[VASP (PBE, initial state)] dimerized H2N–Si(NH)–Si–CH3 surface strained by +0.5%: N 1s CLS = 0.37 eV, left-atom Si 2p core level shift = 0.49 eV, ΔEB(Si 2p) of the right atom = 0.03 eV
[DFT (r2SCAN)] C15 V2Ta, (111) surface: surface formation energy = 2.92 J m⁻²
[DFT (PBE)] O-bridged dimer configuration H3C–Si(NH)–O–Si(O)(O)–OCH3 with +1.5% applied strain: combined strain and steric hindrance energy = 1.15 eV per dimer, ionisation energy = 3.66 eV
[r2SCAN+rVV10] intermetallic ThCu2Sn2 (P4/nmm): net magnetic moment μ = 0.00 Bohr magnetons per atom
[DFT (r2SCAN)] Sb2O3(OH) (P1): theoretical density = 5.30 g/cm3, cohesive energy per atom = 3.98 eV/atom
[r2SCAN, of the electrons alone] ZnRaOTe (Cmcm): refr. index = 2.418, birefringence = 0.236
[r2SCAN+rVV10] B2 IrAl (Pm-3m): formation energy per atom = -1.02 eV/atom [measured: formation enthalpy = -185.5 kJ/mol, or -0.9613 eV/atom (powder, direct synthesis calorimetry)]
[r2SCAN+rVV10] TlHg2TaO6 (thallium mercury tantalum oxide) (R-3), (01-15) surface: surface formation energy = 1.07 J m⁻²
[our DFT code (r2SCAN)] MoTe2, doped with 10^19.3 cm⁻³ Nb, grown at 800 °C with anion share 0.3: log₁₀ of the valence-band hole concentration in cm⁻³ = 19.06, supersaturation (μ − μ_sat) = -0.706 eV
[VASP (PBEsol with hybrid band edges)] diamond (C), doped with 10^18.75 cm⁻³ Be, grown at 900 °C with 10^−3 bar of hydrogen, annealed at 575 °C (remark: hydrogen from H2 or its compound with the anion, whichever gives it the lower chemical potential; an upper limit): log10 of the compensating charge concentration in cm⁻³ = 12, log10 of the solid solubility limit in atoms/cm³ = 10.00
[r2SCAN+rVV10] intermetallic Pt2Pb3 (P-3m1), (01-12) surface: surface formation energy = 0.50 J m⁻²
[VASP (PBE+U)] Au(100)/NiO/NiO stack strained by −2%: work function = 4.04 eV, energy of ordering = 51.0 meV, ideal work of adhesion = 0.306 J m⁻²